HSE06 gives CuZn7Ni8O16 (C2/m, #12) a calculated band gap of 2.94 eV.

r2SCAN gives the (001) surface of Ti4Zn3Ga (Pmmm) a surface energy of 1.75 J/m².

the study of doping limits (r2SCAN+rVV10, against HSE06's band edges) gives Sr14Sn3As12 (R3, #146) a n-type doping limit below the conduction-band bottom of 0.51 eV, a p-type doping limit above the valence-band top of -0.40 eV and a lower doping limit of -0.40 eV.

r2SCAN+rVV10 gives Mg2CdS3 (Cmc21) a density of 3.05 g/cm³, an energy above competing phases of 33 meV/atom and a cohesive energy of 3.73 eV/atom.

r2SCAN gives the (0001) surface plane of K3Tl(TeO3)2 (P-3, #147) a surface energy of 0.22 J/m².

r2SCAN predicts that a neutral O vacancy in Ba4Zr3TiO12 (I4mm) (O-rich) has a defect formation energy of 6.12 eV.

r2SCAN predicts that MAX-phase Ta2GaC has a surface energy of the lowest termination of the easiest face of 1.84 J/m² and a work function of the lowest termination of the easiest face of 4.43 eV.

r2SCAN predicts that Cu2ZnSiSeS3 (Pc, #7) has a density of 4.40 g/cm³, an energy above competing phases of 11 meV/atom and a cohesive energy of 3.78 eV/atom.

r2SCAN+U predicts that the (110) surface plane of alpha-MnMoO4-type CrVO4 has an ionization potential of 6.36 eV.

r2SCAN gives alpha-Na2UO4 an energy of formation of -2.82 eV per atom. In experiments on it, the formation enthalpy is -1890 kJ/mol (298.15 K, solution calorimetry).

r2SCAN+rVV10 gives ordered In1.75Ga0.25Se5 (Cm, #8) a volume of 27.4 Å³ per atom.

r2SCAN gives the (021) surface of Cu3Ga (Pmmn) a work function of 4.71 eV.